Ba4Ga (I4/m, no. 87)
functional: PET-MAD-S 1.6 (machine-learned potential)
elastic modulus C44: 9.53 GPa
ν_H: 0.203
speed of sound (longitudinal, polycrystalline): 2.466 km/s
transverse elastic wave velocity in the polycrystal: 1.505 km/s
Θ_D (elastic): 134.4 K

Nb2MoZn (P4/mmm, no. 123)
functional: PET-OMat-S (machine-learned potential)
elastic modulus C44: 49.98 GPa
ν_H: 0.339
speed of sound (longitudinal, polycrystalline): 5.292 km/s
transverse elastic wave velocity in the polycrystal: 2.610 km/s
Θ_D (elastic): 341.2 K

TaWS2Te2 (P-6m2, no. 187)
functional: rVV10
elastic modulus C44: 13.11 GPa
ν_H: 0.268

Sc2Cu2Sn (P4/mbm, no. 127)
functional: PET-MAD-S 1.6 (machine-learned potential)
elastic modulus C44: 57.30 GPa
ν_H: 0.304
speed of sound (longitudinal, polycrystalline): 4.571 km/s
transverse elastic wave velocity in the polycrystal: 2.425 km/s
Θ_D (elastic): 308.3 K

Zr3Fe2Rh (P4/mmm, no. 123)
functional: SevenNet-l3i5 (machine-learned potential)
elastic modulus C44: 0.90 GPa
ν_H: 0.466
speed of sound (longitudinal, polycrystalline): 4.636 km/s
transverse elastic wave velocity in the polycrystal: 1.171 km/s
Θ_D (elastic): 155.9 K

Ti4In2C (I41/amd, no. 141)
functional: PET-OMat-S (machine-learned potential)
elastic modulus C44: 55.36 GPa
ν_H: 0.279
speed of sound (longitudinal, polycrystalline): 5.602 km/s
transverse elastic wave velocity in the polycrystal: 3.103 km/s
Θ_D (elastic): 403.9 K

BaCaGa (P4/nmm, no. 129)
functional: MACE-MPA-0 (machine-learned potential)
elastic modulus C44: 9.38 GPa
ν_H: 0.291
speed of sound (longitudinal, polycrystalline): 3.102 km/s
transverse elastic wave velocity in the polycrystal: 1.683 km/s
Θ_D (elastic): 167.8 K

TiAg5 (P4/mmm, no. 123)
functional: SevenNet-0 (machine-learned potential)
elastic modulus C44: 27.18 GPa
ν_H: 0.417
speed of sound (longitudinal, polycrystalline): 3.599 km/s
transverse elastic wave velocity in the polycrystal: 1.357 km/s
Θ_D (elastic): 175.5 K

Zr6AuAg (I4/mmm, no. 139)
functional: PET-OMat-S (machine-learned potential)
elastic modulus C44: 70.87 GPa
ν_H: 0.326
speed of sound (longitudinal, polycrystalline): 4.328 km/s
transverse elastic wave velocity in the polycrystal: 2.201 km/s
Θ_D (elastic): 263.4 K

BaPdZn2 (R3m, no. 160)
functional: MACE-MPA-0 (machine-learned potential)
elastic modulus C44: 9.47 GPa
ν_H: 0.322
speed of sound (longitudinal, polycrystalline): 3.151 km/s
transverse elastic wave velocity in the polycrystal: 1.615 km/s
Θ_D (elastic): 183.7 K

LiBaBiCl6 (P312, no. 149)
functional: SevenNet-l3i5 (machine-learned potential)
elastic modulus C44: 10.45 GPa
ν_H: 0.361
speed of sound (longitudinal, polycrystalline): 2.974 km/s
transverse elastic wave velocity in the polycrystal: 1.385 km/s
Θ_D (elastic): 148.0 K

Sc2AsSe (P63/mmc, no. 194)
functional: PET-OMAD-S (machine-learned potential)
elastic modulus C44: 70.47 GPa
ν_H: 0.249

LaRuSbO6 (P312, no. 149)
functional: PBEsol
elastic modulus C44: 57.66 GPa
highest spin magnetic moment among all atomic sites: 1.230 μ_B
ν_H: 0.339
speed of sound (longitudinal, polycrystalline): 5.870 km/s
transverse elastic wave velocity in the polycrystal: 2.895 km/s
Θ_D (elastic): 404.1 K

cubic SrRuO3 (Pm-3m, no. 221)
functional: r2SCAN
elastic modulus C44: 76.37 GPa
highest spin magnetic moment among all atomic sites: 1.268 μ_B
ν_H: 0.277
speed of sound (longitudinal, polycrystalline): 6.944 km/s
transverse elastic wave velocity in the polycrystal: 3.860 km/s
Θ_D (elastic): 555.7 K
measured: SrRuO3 (Pnma): ordered moment 1.4 μB (for Ru, neutron powder diffraction), Poisson's ratio 0.343 (polycrystal, 97% dense, ultrasonic pulse-echo), longitudinal speed of sound 6.312 km/s (polycrystal, 295 K, experimental column of Table IV), transverse speed of sound 3.083 km/s (polycrystal, 295 K, experimental column of Table IV); SrRuO3 (orthorhombic distorted perovskite, Pnma): Debye temperature 368 K (ceramic, calorimetric, thermal relaxation calorimetry)

Mo2Ga2C (P63/mmc, no. 194)
functional: PET-MAD-S 1.6 (machine-learned potential)
elastic modulus C44: 70.56 GPa
ν_H: 0.299

YMn2B2 (I4/mmm, no. 139)
functional: PET-OMat-S (machine-learned potential)
elastic modulus C44: 120.7 GPa
ν_H: 0.116